| Compound | Space group | System | Theory | Remark | Result | observed |
|---|---|---|---|---|---|---|
| In3AsSSe2 | Pmn21 | Ge substituting for As, 1 in 4 | PBEsol+D3(BJ) | doubtful: it includes the strain energy of another functional's geometry | energy of substitution 0.92 eV | - |
| Na₂Li₂PbSb₂ | R3̄m | (101̄1)-oriented surface, 8.4 Å slab | hybrid DFT (HSE06) | - | theoretical band-gap energy 0.85 eV | - |
| pyrite-type lead dioxide | - | chromium replacing lead, on 1 of 8 sublattice sites | r2SCAN+rVV10 | doubtful: the run may have ended in a false, metastable or unconverged electronic or spin state | M_tot per cell 1.969 Bohr magnetons; maximum atom-resolved spin moment 1.894 Bohr magnetons | - |
| MgAl₂B₆ | P6/mmm | (101̄0)-oriented surface, 18.2 Å slab | MS-B86bl | - | electronic density of states near the Fermi level (within about 0.2 eV) 0.135 states/eV per atom | - |
| TaMo₃ | Fm3̄m | (110)-oriented surface, 6.7 Å slab | DFT (r2SCAN) | - | mean NN distance 2.693 angstrom; slab thickness d between the centres of the outermost atoms 4.475 angstrom; smallest interatomic separation 2.659 angstrom | - |
| MoRu5 | P-6m2 | Ni substituting for Ru (site 4 of 6), 3.33% Ni | BEEF-vdW | - | electronic density of states near the Fermi level (within about 0.4 eV) 0.991 states/eV per atom | - |
| In2GaP2Sb | I-4m2 | (100) surface, 8.4 Å film | HISS | - | theoretical band-gap energy 1.33 eV | - |
| PtBr2I2 | P-1 | - | BEEF-vdW | - | theoretical widest gap in the density of states around EF 0.964 eV; theoretical HOMO-LUMO gap 0.964 eV | - |
| Zr₆PdIn | Pm3̄ | zinc replacing indium, on 1 of 4 sublattice sites | hybrid DFT (HSE06) | - | electronic density of states near the Fermi level (within about 0.4 eV) 0.808 states/eV per atom | - |
| Co₂Al₃ | I4/mmm | manganese replacing cobalt, on 1 of 10 sublattice sites | DFT (PBEsol) | - | electronic density of states near the Fermi level (within about 0.4 eV) 0.494 states/eV per atom; near-EF spin polarization 7.97 %; M_tot per cell 3.444 Bohr magnetons; maximum atom-resolved spin moment 0.513 Bohr magnetons | - |
| VAu₈ | I4/mmm | (001)-oriented surface, 6.0 Å slab | DFT (r2SCAN) | not the ground state | surface energy per unit area 1.18 J/m2 | - |
| ZrTiI4 | Cm | - | r2SCAN+D3(BJ)-ATM+SOC | doubtful: the gap is so narrow that the bands may be crossed or inverted | theoretical minimum vertical band gap 0.276 eV | - |
| Pb₂CdS₃ | Imm2 | (100)-oriented surface, 4.2 Å slab | hybrid DFT (HSE06) | - | theoretical minimum vertical band gap 2.624 eV | - |
| RhSbS | P2₁3 | - | DFT (r2SCAN) | - | lattice parameter a 6.066 angstrom | a = 6.028 Å (X-ray diffraction) |
| Y3Cu2Ga7 | C2/m | neutral Ga vacancy (7-fold site), 36-atom cell, from the pure elements | DFT (PBEsol) | doubtful: it relaxed to a cell whose proportions differ from the given one's by over 8% | formation energy E_f 1.71 eV | - |
| Y2CoAg | P4/mmm | - | LDA+SOC | - | electronic density of states near the Fermi level (within about 0.2 eV) 0.913 states/eV per atom; maximum atom-resolved spin moment 0.207 Bohr magnetons; maximum magnitude of the site-projected orbital moment 0.011 Bohr magnetons | - |
| Au₄CuInSn₆ | P1 | - | r2SCAN+SOC | - | electronic density of states near the Fermi level (within about 0.4 eV) 0.371 states/eV per atom | - |
| Ti₅RuAlC₃ | R3m | nitrogen replacing carbon (site 3 of 3), on 1 of 12 sublattice sites | hybrid DFT (HSE06) | - | electronic density of states near the Fermi level (within about 0.4 eV) 0.349 states/eV per atom | - |
| Ca4Ir | Pm-3m | neutral Ir vacancy, 40-atom cell, Ca-rich | mBEEF | doubtful: it includes the strain energy of another functional's geometry | formation energy E_f -0.28 eV | - |
| ScAgTe₂O₈ | Cmmm | - | hybrid DFT (HSE06) | - | theoretical minimum vertical band gap 0.841 eV | - |
| BeAg2SiSe4 | I-4 | - | PET-OMat-S (machine-learned potential) | - | compression modulus 56 GPa | - |
| CeNiSb₂ | P4/nmm | (100)-oriented surface, 13.0 Å slab | DFT (r2SCAN) | doubtful: it includes the strain energy of another functional's geometry | surface energy per unit area 0.96 J/m2 | - |
| Ga₂Al₂AsSb₃ | Pm | neutral antimony vacancy (site 6 of 6), relative to the pure elements, supercell of 32 atoms | DFT (PBEsol) | - | formation energy E_f 2.56 eV | - |
| CaSnF₆ | Fm3̄m | (001)-oriented surface, 12.7 Å slab | MS2 | - | VBM depth below vacuum 9.45 eV | - |